We ran r2SCAN+rVV10 on K2PtCl6-type Rb$_{2}$TeCl$_{6}$ and found that its VBM-referenced center of mass of the occupied Cl 3p partial DOS is -2.23 eV. We ran r2SCAN+rVV10 on monoclinic TcPbCl$_{6}$ (C2/m) and found that its minimum technetium–chlorine bond distance d$_{min}$ is 2.35 angstrom and its minimum lead–chlorine bond distance d$_{min}$ is 2.95 angstrom. When Cr23C6-type Fe$_{23}$B$_{6}$ (Fm$\bar{3}$m) is calculated with r²SCAN, the total magnetic moment per atom is 1.98 μB/atom. We ran r²SCAN on orthorhombic CuRaO$_{2}$ (Cmcm) and found that its average on-site plus induced spin moment μ$_{s}$ per Cu is 0.57 Bohr magnetons. We ran r²SCAN on Ba9La3Mg5Nb7O36 (Pmm2) and found that its mean atomic volume is 13.5 Å^3/atom. We ran r2SCAN+U on monoclinic Mn$_{2}$MgO$_{4}$ (Cc) and found that its modulus of rigidity (G) is 64.3 GPa, its E is 171 GPa, its Poisson's ratio σ is 0.33, its ρ is 4.38 g/cc, its bulk modulus (K) is 164 GPa and its A$_{U}$ is 0.80. As measured, Mn2MgO4 (tetragonal spinel, I41/amd) has a bulk modulus of 155.1 GPa (high-pressure synchrotron powder XRD). When orthorhombic InMn$_{2}$Zr$_{2}$ (Cmmm) is calculated with r²SCAN, the occupation n_4d per Zr atom is 3.2, the barycentre of the filled part of the Zr 4d band referenced to the Fermi energy is -1.79 eV, the occupation n_3d per Mn atom is 5.5, the barycentre of the filled part of the Mn 3d band referenced to the Fermi energy is -3.00 eV, the occupation n_5s per In atom is 1.2 and the barycentre of the filled part of the In 5s band referenced to the Fermi energy is -6.19 eV. When ThPaN3 (Pnma) is calculated with r2SCAN shifted to the HSE06 gap, the refractive index for 589 nm light polarised parallel to the a-axis is 2.93, the index of refraction along b at a wavelength of 589 nm is 2.86 and the refractive index at 589 nm for light polarized along c is 2.99. We ran r2SCAN+U+rVV10 on Rb3Cd2NiCl9 (P-3m1) and found that its total magnetic moment per atom is 0.00 μB/atom. We ran r2SCAN+rVV10 on triclinic C$_{34}$H$_{26}$O$_{4}$ (P$\bar{1}$) and found that its m*$_{h}$ (2° off [1$\bar{1}$0]) is 1.8 mₑ, its m$_{h}$* (4° from c) is 6.0 mₑ and its m*$_{h}$ (28° off [110]) is 29 mₑ. When orthorhombic Zn$_{3}$La (Cmcm) is calculated with r²SCAN, the DOS at E$_{F}$ is 0.82 per eV per atom. When tetragonal SnGaIr$_{2}$Sr (P4/nmm) is calculated with r²SCAN, the DOS at E$_{F}$ with SOC is 0.41 per eV per atom. When monoclinic La$_{2}$O$_{5}$C (C2/c) is calculated with HSE06, the computed direct gap E$_{g}$^dir is 5.47 eV and the computed fundamental gap including spin–orbit effects is 5.47 eV. When MgZrMo (P4/nmm) is calculated with r²SCAN, the mean atomic volume is 20.3 Å^3/atom. When monoclinic C$_{14}$H$_{14}$CdN$_{6}$O$_{3}$S$_{2}$ (C2/c) is calculated with r2SCAN+rVV10, the enthalpy of formation is -0.22 eV/atom. When rhombohedral CeHBr$_{2}$ (R3m) is calculated with r2SCAN+rVV10, the average Ce Bader charge is 1.89 e, the average H Bader charge is -0.59 e and the average Br Bader charge is -0.65 e. When monoclinic SnCuYSe$_{3}$ (P2$_{1}$/m) is calculated with r²SCAN, the b-axis hole effective mass is 0.83 mₑ, the m*$_{h}$ (15° off [101]) is 4.8 mₑ and the m*$_{h}$ (18° off [10$\bar{1}$]) is 6.6 mₑ. When monoclinic Nb$_{2}$CoSe$_{4}$S$_{2}$ (C2/m) is calculated with r2SCAN+rVV10, the Nb quadrupolar coupling constant C$_{Q}$ (absolute value) is 26.7 MHz, the highest ν$_{NQR}$(Nb) is 4.43 MHz, the principal component of the electric field gradient at the sulfur site is 3.70 ×10²¹ V/m², the EFG asymmetry parameter η at the S site is 0.53, the S quadrupolar coupling constant C$_{Q}$ (absolute value) is 6.20 MHz and the highest ν$_{NQR}$(S) is 3.24 MHz. We ran r²SCAN on orthorhombic Al$_{4}$CuCoY$_{2}$ (Amm2) and found that its minimum cobalt–aluminum bond distance d$_{min}$ is 2.45 angstrom, its minimum copper–aluminum bond distance d$_{min}$ is 2.49 angstrom, its minimum yttrium–cobalt bond distance d$_{min}$ is 2.82 angstrom and its minimum yttrium–copper bond distance d$_{min}$ is 2.88 angstrom. When tetragonal Ga$_{2}$PtRhCa (P4/nmm) is calculated with r²SCAN, the CIE L* is 84, the redness (a*) is -1, the b* (CIELAB color) is 6 and the chroma C* is 7. We ran r²SCAN on cubic Ti$_{4}$N (Pm$\bar{3}$m) and found that its d ln μ/d ln V of the magnetic moment μ is 4.22 and its bulk modulus (K) is 164 GPa. We ran r²SCAN on Bi2Cu2O2TeS (P4mm) and found that its modulus of rigidity (G) is 32.1 GPa, its E is 84.9 GPa, its Poisson's ratio σ is 0.32, its ρ is 8.57 g/cc, its bulk modulus (K) is 78.8 GPa and its A$_{U}$ is 0.52. When tetragonal AlPd$_{12}$Sc$_{3}$ (P4/mmm) is calculated with r²SCAN, the DOS at E$_{F}$ is 0.63 per eV per atom. When Y8GaSe4S3 (R-3m) is calculated with r²SCAN, the absorption cross section per unit volume of a small sphere in water from 400 to 700 nm is 31 μm²/μm³ and the absorption cross section per unit volume of a small sphere in water from 700 to 1350 nm is 13 μm²/μm³.